Compound, Symmetry, System, Method, Remark, Result, expt.
periclase (MgO), -, "(001) surface plane, 4.2 Å thick film", HSE06, -, calculated min. direct gap 4.682 eV, bulk MgO (Fm-3m): band gap = 7.77 eV (reflectance)
B1 NSc (001), -, 13.4 Å thick film, PBEsol, -, work function Φ 3.58 eV, -
K, -, "film with its surfaces parallel to the (0001) planes, ~8 Å thick, outermost K replaced by Cs", r²SCAN+D3(BJ), -, work function Φ 2.10 eV, -
anatase O₂Ti, -, "neutral oxygen self-interstitial (Oᵢ), in the oxygen-rich limit, using a cell of 30 atoms", PBEsol, -, defect formation enthalpy ΔHf 1.11 eV, -
CoLi₃N₂, C2/c, "neutral lithium-site vacancy (V(Li)) (next to 1 Co, 5 Li and 4 N), 24-atom supercell", PBE, -, N(E) within ~0.4 eV of EF 0.394 states/eV per atom; spin polarisation in the vicinity of the Fermi level -7.24 %; net spin magnetisation per cell 1.887 μ_B; maximum atom-resolved spin moment 0.400 μ_B, -
BaSr, Pm3̄m, "potassium-on-barium substitution (K(Ba)), substitution level 1/16", revPBE, doubtful: it includes the strain energy of another functional's geometry, ΔE_sub 0.39 eV, -
B1 AlN, -, -, RPBE, -, volume per atom 8.6 A^3/atom, AlN (P63mc): volume = 10.43 Å³/atom (diffraction)
Si₄TaTi, P2/c, -, PBEsol, -, volume per atom 14.1 A^3/atom, -
Ti3GaAl2, -, "(001) film, about 14 Å thick ({101} on the underlying tetragonal axes)", rev-vdW-DF2, -, work function Φ 4.57 eV, -
TiCoNi2Al2, Amm2, "(010) surface, 4.0 Å film", PBEsol, -, N(E) within ~0.2 eV of EF 0.737 states/eV per atom, -
GaInTe₂, R3̄m, -, PBEsol, -, N(E) within ~0.4 eV of EF 0.423 states/eV per atom, -
Li₈O₆Ti, P6₃cm, "neutral oxygen-site vacancy (V(O)) (next to 4 Li and 1 Ti), 30-atom supercell", HSE06, -, calculated highest occupied to lowest unoccupied eigenvalue gap 2.526 eV, -
N₂TiW₂Zr (010), Amm2, 3.5 Å thick film, PBE, -, N(E) within ~0.2 eV of EF 1.066 states/eV per atom, -
SiC, R3m, "Bi substituting for Si, under +2% of biaxial strain in the (111) plane, 1 in 16", r²SCAN+D4, doubtful, net spin magnetisation per cell 0.103 μ_B; maximum atom-resolved spin moment 0.005 μ_B, -
AsAu₂O₈Sb, C2, -, MACE-MPA-0+D3(BJ) (machine-learned potential), doubtful: it relaxed to a cell whose proportions differ from the given one's by over 8%, Voigt–Reuss–Hill shear modulus 7.34 GPa; modulus of elasticity (Hill average) 19.60 GPa; maximum zone-centre vibrational frequency of the computational cell 753.1 1/cm; AuAsO₄–AuSbO₄ mixing energy (C2/c endmembers as reference) 34.41 meV atom⁻¹; ν (Hill average) 0.336; polycrystalline longitudinal elastic wave velocity vl 2.228 km s⁻¹, -
CSn, Pnnm, -, PBEsol, -, formation energy per atom 0.80 eV atom⁻¹, -
InAlO3, R32, -, PBEsol, -, bulk modulus 201 GPa, -
S₃SeSnTi, P3m1, "neutral antisite tin on the selenium sublattice (Sn(Se)), 24-atom simulation cell, with respect to the elemental phases", LDA, doubtful: it includes the strain energy of another functional's geometry, defect formation enthalpy ΔHf 1.71 eV, -
Janus PtSSe, -, "two-dimensional structure, 3 ML", LDA, doubtful, N(E) within ~0.2 eV of EF 0.147 states/eV per atom, -
Ge₂Sc₂Se₅, P3̄m1, "two-dimensional structure, 1 layer thick", rev-vdW-DF2, -, IP 6.03 eV, -
HfNbCN, P4/mmm, "neutral Nb-on-Hf antisite, 32-atom cell, from the pure elements", PBE, -, defect formation enthalpy ΔHf 1.22 eV, -
GeSi₃W₂ (010), Amm2, 4.6 Å thick film, PBEsol, -, work function Φ 4.67 eV, -
ZrMoN2, P-6m2, "neutral N vacancy (next to 3 Mo and 2 Zr), 32-atom cell, from the pure elements", MACE-MPA-0 (machine-learned potential), -, defect formation enthalpy ΔHf 0.62 eV, -
InAlAsSb, R3m, -, PBE, -, formation energy per atom -0.24 eV atom⁻¹, -